When trigonal AgCuAl [P3m1, no. 156] is calculated with r2SCAN (remark: without LO-TO splitting), the top optical phonon is 292 cm-1.
When cubic InP (indium phosphide) [Pa-3, no. 205] is calculated with PBEsol (remark: without LO-TO splitting), the top optical phonon is 328 cm-1. Experimentally, InP (zincblende, F-43m) has a highest zone-centre phonon of 308.2 cm⁻¹ (4.2 K, quoted from earlier work).
When Sn3SiO8 [C2/m] (on the lattice of Ge3SiO8) is calculated with PBE (remark: without LO-TO splitting), the top optical phonon is 936 cm-1.
We ran PBE+D3(BJ) on hexagonal ordered Ge0.5Si0.5C [P-6m2, no. 187] (-0.5% [0001] uniaxial strain) (remark: without LO-TO splitting) and found that its top optical phonon is 921 cm-1.
When chalcopyrite beryllium silicon nitride [I-42d, no. 122] (+1.6% [001] uniaxial strain) is calculated with PBEsol (remark: without LO-TO splitting), the top optical phonon is 879 cm-1.
When monoclinic AgInCl4 [C2/m, no. 12] (-1.5% equibiaxial strain in (100)) is calculated with PBE+D3(BJ) (remark: without LO-TO splitting), the top optical phonon is 284 cm-1.
We ran PET-MAD-S 1.6 (machine-learned potential) on gamma-CuBr [F-43m] (-1% biaxial strain in the (111) plane) (remark: without LO-TO splitting) and found that its top optical phonon is 143 cm-1. Experimentally, unstrained CuBr (F-43m) has a highest zone-centre phonon of 135 cm⁻¹ (77 K, inelastic neutron scattering).
We ran MACE-MPA-0 (machine-learned potential) on rhombohedral Y2ScAlO6 [R-3, no. 148] (remark: without LO-TO splitting) and found that its top optical phonon is 679 cm-1.
We ran PBE+D3(BJ) on trigonal ordered HfS1.75Se0.25 [P3m1, no. 156] (-0.75% equibiaxial strain in (0001)) (remark: without LO-TO splitting) and found that its top optical phonon is 331 cm-1.
When trigonal CdZnSeTe [P3m1, no. 156] (uniaxial [11-20] strain of +1.6%, laterally clamped) is calculated with Stillinger-Weber (force field) (remark: without LO-TO splitting), the top optical phonon is 294 cm-1.
We ran PBEsol on an atomically thin sheet of Sb2S3 (antimony sulfide) (biaxial strain ε_∥ = -0.5%) (remark: without LO-TO splitting) and found that its top optical phonon is 294 cm-1.
When CdI2-type MgI2 [P-3m1] (+1.2% biaxial strain in the (0001) plane) is calculated with vdW-DF2 (remark: without LO-TO splitting), the top optical phonon is 242 cm-1.